Simulation summary

Task: estimate the PET-MAD-S 1.6 (machine-learned potential) result for Cs₂AuI in R3m.
Answer: lowest ω_opt(Γ) (< 0 if imaginary) 38.95 1/cm

Q: What does PBEsol on HSE06 bands+SOC give for AlBN₂ in Pm (remark: doubtful)?
A: The out-of-plane component of the electron mobility μ_n under in-plane strain (300 K) is 91.86 cm² V⁻¹ s⁻¹.

Task: estimate the DFT (LDA) result for W₂CuPt in P4/mmm.
Answer: volume 14.1 Å3/atom

Q: What does DFT (r2SCAN) give for InGa₃Al₄As₈ in R3m (remark: without LO-TO splitting)?
A: The ω_max(Γ) is 387 1/cm.

Q: What does HSEsol give for WMoSiGe3 in Cm (-0.5% uniaxial strain along [100])?
A: The DOS near E_F (about ±0.2 eV) is 0.068 states/eV per atom, the E_strained − E_unstrained is 0.510 meV atom⁻¹ and the applied uniaxial stress (σ > 0 for tension) is -2.289 GPa.

Task: estimate the r2SCAN+D4 result for In2Ga3P4As in R3m.
Answer: theoretical E_gap 0.65 eV

Task: estimate the hybrid DFT (HSE06) result for Li₃SeO₄F in P4̄3m.
Answer: volume 11.2 Å3/atom

Task: estimate the DFT-PBEsol result for LuCoC2 in Amm2 (+2.25% shear strain between [001] and [010]).
Answer: lowest ω_opt(Γ) (< 0 if imaginary) 175.3 1/cm

Task: estimate the PET-OMAD-S (machine-learned potential) result for In₃AlAs₂P₂ in Cmm2.
Answer: volume 25.4 Å3/atom

Q: What does DFT (r2SCAN) give for C54 TiSi₂ in Fddd (+1.6% biaxial strain in the (100) plane)?
A: The volume is 14.3 Å3/atom.
As measured, unstrained TiSi2 (Fddd) has a volume of 14.14 Å³/atom (diffraction).

Q: What does WC give for Fe₃N₂ in I4/mmm (remark: not the ground state)?
A: The DOS near E_F (about ±0.4 eV) is 1.176 states/eV per atom and the largest atomic spin magnetic moment is 2.383 μB.

Q: What does hybrid DFT (HSE06) give for CoAlF₅ in Immm?
A: The theoretical E_gap is 5.05 eV.

Q: What does BLYP+D3(BJ) give for ordered MgSe₀.₅Te₀.₅ in P3m1 (-1.5% biaxial strain in the (0001) plane, other dimensions held)?
A: The E_strained − E_unstrained is 4.477 meV atom⁻¹ and the average in-plane stress (tensile positive) is -1.741 GPa.

Task: estimate the DFT-PBEsol result for Hg₃ZnSe₂STe in Cm.
Answer: speed of sound (shear waves, polycrystal) 1.466 km/s and Debye temperature from elastic wave velocities 162.8 K

Task: estimate the DFT (r2SCAN) result for Ga2Se3 in I41md (+1.2% biaxial strain in the (001) plane).
Answer: E_strained − E_unstrained 1.928 meV atom⁻¹ and average in-plane stress (tensile positive) 0.894 GPa

Task: estimate the HSEsol result for Hf₄IrAg in P4/mmm.
Answer: theoretical E_gap 0.00 eV

Task: estimate the DFT-PBEsol result for VW₂TiSi₈ in P4/mmm.
Answer: DOS near E_F (about ±0.4 eV) 0.311 states/eV per atom, isotropic shear modulus μ (Hill approximation) 159.3 GPa, modulus of elasticity (Hill average) 376.4 GPa, elastic tensor component C11 315.0 GPa, elastic tensor component C12 160.5 GPa and elastic tensor component C13 97.00 GPa

Task: estimate the r2SCAN+rVV10 result for SrSe in P6₃/mmc.
Answer: theoretical E_gap 2.79 eV
As measured, SrSe (NaCl structure, Fm-3m) has a band gap of 3.81 eV (2 K, indirect, X-Gamma).

Task: estimate the DFT-PBEsol result for wurtzite MgTe in P6₃mc (-2% uniaxial strain along [11-20]).
Answer: E_strained − E_unstrained 1.375 meV atom⁻¹ and applied uniaxial stress (σ > 0 for tension) -0.665 GPa

Task: estimate the DFT (r2SCAN) result for YScIn₂N₄ in I4̄m2 (+3% biaxial strain in the (001) plane).
Answer: strain perpendicular to the (001) plane -2.294 %

Task: estimate the v2-sregTM result for VAs₂ in P6₄22.
Answer: DOS near E_F (about ±0.2 eV) 0.681 states/eV per atom

Task: estimate the DFT-PBEsol result for ZnAlPO in Pca2₁.
Answer: volume 15.4 Å3/atom

Task: estimate the GW (G0W0 from HSE06) result for RbRhTe₂ in R3̄m (on the lattice of KRhTe2).
Answer: theoretical E_gap 1.68 eV

Task: estimate the PET-OMat-S (machine-learned potential) result for AlB₃SbAs₃ in Cm.
Answer: volume 17.5 Å3/atom

Q: What does DFT-PBEsol give for Cs₃KH₃Br in Pmmm?
A: The Debye temperature from elastic wave velocities is 151.3 K.

Task: estimate the DFT-PBEsol result for NaKO in R3m.
Answer: bulk modulus B_0 31 GPa

Task: estimate the DFT (r2SCAN) result for KZnP in P63/mmc (on the lattice of RbZnP).
Answer: lowest ω_opt(Γ) (< 0 if imaginary) 47.22 1/cm

Task: estimate the MACE-MPA-0 (machine-learned potential) result for HfPdNiAl in P6₃mc.
Answer: formation energy per atom -0.72 eV/atom

Q: What does DFT (r2SCAN) give for Ti₅Pb in Cmmm?
A: The DOS near E_F (about ±0.2 eV) is 1.129 states/eV per atom.

Task: estimate the GAM result for In₄N₂PSb in P3m1 (-3% biaxial strain in the (0001) plane).
Answer: volume 22.8 Å3/atom

Task: estimate the PBEsol+SOC result for Ag₂Cu in I4/mmm.
Answer: DOS near E_F (about ±0.2 eV) 0.287 states/eV per atom and Fermi velocity averaged over the Fermi surface 10.43 10⁵ m/s

Q: What does hybrid DFT (HSE06) give for BeSn2ZnTe4 in C2/m (remark: doubtful: it includes the strain energy of another functional's geometry)?
A: The formation energy per atom is -0.14 eV/atom.